Calculated properties

Task: estimate the r2SCAN+U, at 300 K with vibrations result for Ca<sub>3</sub>Cr<sub>2</sub>Si<sub>3</sub>O<sub>12</sub> [Ia-3d].
Answer: cell volume per atom 10.9 Å³ per atom
Experimentally, Ca3Cr2Si3O12 (Ia-3d) has a volume of 10.79 Å³/atom (diffraction).

Task: estimate the BLYP result for CaCuP2O7 [P21/c] (remark: of the electrons alone, at long wavelengths).
Answer: refractive index 1.88 and birefringence δ 0.207

Q: What does BEEF-vdW give for AuCl<sub>3</sub> (gold chloride) [P2<sub>1</sub>/c]?
A: The a is 6.855 Å, the b is 11.665 Å, the lattice parameter c is 6.967 Å and the interaxial angle β is 115.21 degrees.
As measured, it has a = 6.57, b = 11.04, c = 6.44 Å (X-ray cell quoted from Acta Cryst. 11, on the paper's own axes).

Q: What does r2SCAN+rVV10 give for RbCuZrS<sub>3</sub> (rubidium copper zirconium sulfide) [Cmcm]?
A: The cell volume per atom is 22.2 Å³ per atom.